DFT results

Q: What does SevenNet-0+D3(BJ) (machine-learned potential) give for tetragonal Hf2 S8 Sn1 Zr1 [I-42m]?
A: The shear modulus (VRH average) is 11.18 GPa, the Young's modulus E in the Hill approximation is 32.39 GPa, the elastic stiffness c11 is 159.5 GPa, the elastic stiffness c12 is 93.65 GPa, the elastic stiffness c13 is 75.70 GPa and the elastic stiffness c33 is 142.6 GPa.

Task: estimate the PET-OMAD-S (machine-learned potential) result for tetragonal ordered Zr<sub>0.5</sub>Ti<sub>0.5</sub>Ge [P4/mmm].
Answer: shear modulus (VRH average) 44.49 GPa, Young's modulus E in the Hill approximation 118.2 GPa and relative energy vs. the P-6m2 polymorph 51.33 meV atom⁻¹

Q: What does MACE-MPA-0 (machine-learned potential) give for Rb4ZrSe4 [P-43m] (on the lattice of Rb4TiSe4)?
A: The shear modulus (VRH average) is 7.39 GPa, the Young's modulus E in the Hill approximation is 19.53 GPa, the elastic stiffness c11 is 34.52 GPa, the elastic stiffness c12 is 10.12 GPa and the elastic stiffness c44 is 5.22 GPa.

Q: What does PET-OMat-S (machine-learned potential) give for Pt3Pd5Si8 [Cm]?
A: The shear modulus (VRH average) is 62.96 GPa and the Young's modulus E in the Hill approximation is 166.2 GPa.

Q: What does DFT-LDA give for cubic TlCaF<sub>3</sub> (in the CsCaF<sub>3</sub> lattice)?
A: The shear modulus (VRH average) is 25.56 GPa, the Young's modulus E in the Hill approximation is 66.46 GPa, the elastic stiffness c11 is 117.5 GPa, the elastic stiffness c12 is 24.33 GPa and the elastic stiffness c44 is 16.70 GPa.

Task: estimate the PET-OMAD-S (machine-learned potential) result for B1 lanthanum monoselenide.
Answer: shear modulus (VRH average) 18.89 GPa, Young's modulus E in the Hill approximation 52.79 GPa, elastic stiffness c11 181.2 GPa, elastic stiffness c12 37.68 GPa, elastic stiffness c44 4.12 GPa and Voigt-Reuss-Hill Poisson ratio ν<sub>VRH</sub> 0.397

In the lab, unstrained ZnSe (F-43m) shows a shear modulus of 29.1 GPa and a Young's modulus of 70.97 GPa.
Q: What does DFT (PBEsol) give for ZnSe [P63mc] (on the lattice of ZnS)?
A: The shear modulus (VRH average) is 18.18 GPa, the Young's modulus E in the Hill approximation is 51.96 GPa, the elastic stiffness c11 is 144.5 GPa, the elastic stiffness c12 is 121.2 GPa and the elastic stiffness c13 is 97.42 GPa.

In experiments on SrMnO3 (cubic perovskite, Pm-3m) at ambient pressure, the ordered moment is 2.6 μB (for Mn).
Task: estimate the r2SCAN meta-GGA result for SrMnO3 [Pm-3m] (at 4.5 GPa).
Answer: shear modulus (VRH average) 140.4 GPa, Young's modulus E in the Hill approximation 343.5 GPa, elastic stiffness c11 396.9 GPa, elastic stiffness c12 112.0 GPa, elastic stiffness c44 139.1 GPa and max. atomic spin moment m<sub>s</sub> 2.412 Bohr magnetons

Task: estimate the PET-OMat-S (machine-learned potential) result for tetragonal Cu1 Ru1 Ti2 [P4mm].
Answer: shear modulus (VRH average) 60.90 GPa, Young's modulus E in the Hill approximation 161.2 GPa, elastic stiffness c11 203.7 GPa, elastic stiffness c12 135.5 GPa, elastic stiffness c13 119.6 GPa and elastic stiffness c33 209.4 GPa

Task: estimate the SevenNet-l3i5 (machine-learned potential) result for ScCu3In2O6 [C2/m].
Answer: shear modulus (VRH average) 35.89 GPa, Young's modulus E in the Hill approximation 98.07 GPa, Voigt-Reuss-Hill Poisson ratio ν<sub>VRH</sub> 0.366, isotropic aggregate V<sub>P</sub> 5.498 km s⁻¹, speed of sound (shear waves, polycrystal) 2.526 km s⁻¹ and Debye temperature derived from elastic moduli 353.2 K

Task: estimate the MACE-MPA-0 (machine-learned potential) result for trigonal As1 P1 Pb1 Zn1 [P3m1] (in the ZnSnPAs lattice).
Answer: shear modulus (VRH average) 17.67 GPa, Young's modulus E in the Hill approximation 48.66 GPa, elastic stiffness c11 101.9 GPa, elastic stiffness c12 51.87 GPa, elastic stiffness c13 44.76 GPa and elastic stiffness c33 107.3 GPa

Q: What does PET-OMat-S (machine-learned potential) give for orthorhombic Fe4 Ni2 Pd1 Pt1 [Pmm2]?
A: The shear modulus (VRH average) is 73.23 GPa, the Young's modulus E in the Hill approximation is 188.6 GPa, the Voigt-Reuss-Hill Poisson ratio ν<sub>VRH</sub> is 0.288, the isotropic aggregate V<sub>P</sub> is 4.820 km s⁻¹, the speed of sound (shear waves, polycrystal) is 2.632 km s⁻¹ and the Debye temperature derived from elastic moduli is 375.4 K.

Q: What does SevenNet-l3i5 (machine-learned potential) give for HfSiC2 [P63mc]?
A: The shear modulus (VRH average) is 50.61 GPa, the Young's modulus E in the Hill approximation is 137.3 GPa, the elastic stiffness c11 is 245.4 GPa, the elastic stiffness c12 is 105.9 GPa, the elastic stiffness c13 is 121.4 GPa and the elastic stiffness c33 is 250.5 GPa.

Q: What does PET-OMAD-S (machine-learned potential) give for trigonal As2 Hg2 Sr1 [P-3m1]?
A: The shear modulus (VRH average) is 18.26 GPa, the Young's modulus E in the Hill approximation is 48.76 GPa, the elastic stiffness c11 is 94.96 GPa, the elastic stiffness c12 is 35.81 GPa, the elastic stiffness c13 is 31.34 GPa and the elastic stiffness c33 is 65.52 GPa.

Q: What does MACE-MPA-0 (machine-learned potential) give for orthorhombic K1 Nb2 O6 Sc1 [Amm2]?
A: The shear modulus (VRH average) is 54.85 GPa, the Young's modulus E in the Hill approximation is 145.2 GPa, the Voigt-Reuss-Hill Poisson ratio ν<sub>VRH</sub> is 0.324, the isotropic aggregate V<sub>P</sub> is 6.837 km s⁻¹, the speed of sound (shear waves, polycrystal) is 3.490 km s⁻¹ and the Debye temperature derived from elastic moduli is 489.0 K.

Task: estimate the SevenNet-l3i5 (machine-learned potential) result for orthorhombic Cd1 H3 Zr1 [Cmcm].
Answer: shear modulus (VRH average) 20.73 GPa and Young's modulus E in the Hill approximation 55.93 GPa

Experimentally, Bi2Te3 (R-3m) has a shear modulus of 18 GPa (polycrystal, 300 K, resonant ultrasound), a Young's modulus of 47 GPa (polycrystal, 300 K, resonant ultrasound), a C11 of 68.5 GPa (280 K, ultrasound), a C12 of 21.8 GPa (280 K, ultrasound) and a C13 of 27.04 GPa (single crystal, 300 K, sound velocity).
Task: estimate the PBE+D3(BJ) result for rhombohedral bismuth telluride [R-3m].
Answer: shear modulus (VRH average) 23.27 GPa, Young's modulus E in the Hill approximation 57.77 GPa, elastic stiffness c11 74.57 GPa, elastic stiffness c12 18.06 GPa and elastic stiffness c13 26.48 GPa

Task: estimate the DFT (PBEsol) result for trigonal Cu2 In1 O4 Sc1 [P-3m1].
Answer: shear modulus (VRH average) 41.63 GPa, Young's modulus E in the Hill approximation 113.7 GPa, elastic stiffness c11 196.1 GPa, elastic stiffness c12 75.13 GPa and elastic stiffness c13 109.4 GPa

In experiments on BaSnO3 (Pm-3m), the shear modulus is 99.9 GPa (cubic, ceramic) and the Young's modulus is 244 GPa (powder, ultrasonic pulse-echo).
Q: What does DFT (PBE) give for cubic barium stannate [Pm-3m]?
A: The shear modulus (VRH average) is 88.78 GPa, the Young's modulus E in the Hill approximation is 217.8 GPa, the elastic stiffness c11 is 247.6 GPa, the elastic stiffness c12 is 75.57 GPa and the elastic stiffness c44 is 90.68 GPa.

Experimentally, CdTe (F-43m) has a shear modulus of 14.2 GPa. Experimentally, CdTe (zincblende, F-43m) has a Young's modulus of 37 GPa.
Q: What does PET-OMAD-S (machine-learned potential) give for wurtzite CdTe [P63mc]?
A: The shear modulus (VRH average) is 13.04 GPa, the Young's modulus E in the Hill approximation is 35.33 GPa, the elastic stiffness c11 is 57.93 GPa, the elastic stiffness c12 is 33.95 GPa, the elastic stiffness c13 is 27.89 GPa and the elastic stiffness c33 is 68.59 GPa.

Q: What does DFT (PBE) give for tetragonal ordered Mg<sub>0.8</sub>Zn<sub>0.2</sub>Se [I4/m]?
A: The shear modulus (VRH average) is 40.26 GPa, the Young's modulus E in the Hill approximation is 99.49 GPa, the elastic stiffness c11 is 113.9 GPa, the elastic stiffness c12 is 37.26 GPa and the elastic stiffness c13 is 36.98 GPa.

Task: estimate the PET-OMat-S (machine-learned potential) result for Sn2HfGeN4 [Cm].
Answer: shear modulus (VRH average) 44.16 GPa, Young's modulus E in the Hill approximation 112.6 GPa, Voigt-Reuss-Hill Poisson ratio ν<sub>VRH</sub> 0.274, isotropic aggregate V<sub>P</sub> 4.465 km s⁻¹, speed of sound (shear waves, polycrystal) 2.490 km s⁻¹ and Debye temperature derived from elastic moduli 328.5 K

Q: What does MACE-MPA-0 (machine-learned potential) give for rhombohedral N8 Si5 Ti1 [R-3m]?
A: The shear modulus (VRH average) is 214.9 GPa, the Young's modulus E in the Hill approximation is 518.4 GPa, the elastic stiffness c11 is 596.0 GPa, the elastic stiffness c12 is 143.6 GPa, the elastic stiffness c13 is 134.8 GPa and the elastic stiffness c33 is 630.6 GPa.

Task: estimate the PET-OMat-S (machine-learned potential) result for trigonal Co5 Mn2 Pt3 [P3m1].
Answer: shear modulus (VRH average) 67.35 GPa, Young's modulus E in the Hill approximation 179.5 GPa, elastic stiffness c11 327.3 GPa, elastic stiffness c12 99.43 GPa, elastic stiffness c13 107.8 GPa and elastic stiffness c33 324.3 GPa